r2SCANh run on LiBeAlF6 in P312 finished: magnetic moment per atom = 0.00 Bohr magnetons per atom
r2SCAN+rVV10 run on hexagonal CsS₂Y in P6₃/mmc finished: magnetic moment per atom = 0.00 Bohr magnetons per atom
r2SCAN+U run on monoclinic Li₂MnSiO₄ (lithium manganese silicate) in Pc finished: magnetic moment per atom = 0.00 Bohr magnetons per atom
r2SCAN run on cubic CoCsO₂ in Fd-3m (remark: the magnetic order is undecided) finished: magnetic moment per atom = 0.25 Bohr magnetons per atom
r2SCAN+rVV10 run on hexagonal AsNaRa in P-62m finished: magnetic moment per atom = 0.00 Bohr magnetons per atom
PBE run on cubic Br₃CrRb in Pm-3m finished: magnetic moment per atom = 0.80 Bohr magnetons per atom
r2SCAN run on CaAlIrO5 in C2/c finished: magnetic moment per atom = 0.00 Bohr magnetons per atom
r2SCAN run on monoclinic Li₂O₄TiZn in P2₁ finished: magnetic moment per atom = 0.00 Bohr magnetons per atom
r2SCAN run on monoclinic Cl₃Cu₂O₄Tc in C2 finished: magnetic moment per atom = 0.00 Bohr magnetons per atom
r2SCAN run on monoclinic K₄O₄Pt in C2/m finished: magnetic moment per atom = 0.00 Bohr magnetons per atom
PBE run on Ca2VCl6 in R-3 finished: magnetic moment per atom = 0.33 Bohr magnetons per atom
r2SCAN run on cubic BLu₂Rh₆ in Fm-3m finished: magnetic moment per atom = 0.00 Bohr magnetons per atom
r2SCAN run on hexagonal AuBa₅Ga₅ in P-6m2 finished: magnetic moment per atom = 0.00 Bohr magnetons per atom
r2SCAN run on rhombohedral CoRe₃Zr₂ in R-3m finished: magnetic moment per atom = 0.34 Bohr magnetons per atom
r2SCAN run on inverse spinel magnesium ferrite in Imma finished: magnetic moment per atom = 0.00 Bohr magnetons per atom; vs measured: MgFe2O4 (alloy, Fd-3m): saturation moment per atom 0.1668 μB (10 K, magnetometry to 90 kOe)
r2SCAN run on trigonal OTi₃ in P-31m finished: magnetic moment per atom = 0.00 Bohr magnetons per atom
PBE run on tetragonal Nb₅P₄Pd₄ in I4/m finished: magnetic moment per atom = 0.00 Bohr magnetons per atom
r2SCANh run on tetragonal Na₃TaS₄ (sodium tetrathiotantalate) in P-42₁c finished: magnetic moment per atom = 0.00 Bohr magnetons per atom
r2SCAN run on monoclinic LiTe₂V in C2/m finished: magnetic moment per atom = 0.51 Bohr magnetons per atom
PBE run on rhombohedral PbCl₄ (lead tetrachloride) in R-3m finished: magnetic moment per atom = 0.00 Bohr magnetons per atom
r2SCANh run on cubic Ba₂O₆ThTi in Fm-3m finished: magnetic moment per atom = 0.00 Bohr magnetons per atom
r2SCAN run on orthorhombic AuLi₃Na₂S₃ in Cccm finished: magnetic moment per atom = 0.00 Bohr magnetons per atom
r2SCAN0 run on cubic CsF₆KZr in F-43m finished: magnetic moment per atom = 0.00 Bohr magnetons per atom
r2SCAN+rVV10 run on K2AgCuCl6 in P21/c (remark: the magnetic order is undecided) finished: magnetic moment per atom = 0.01 Bohr magnetons per atom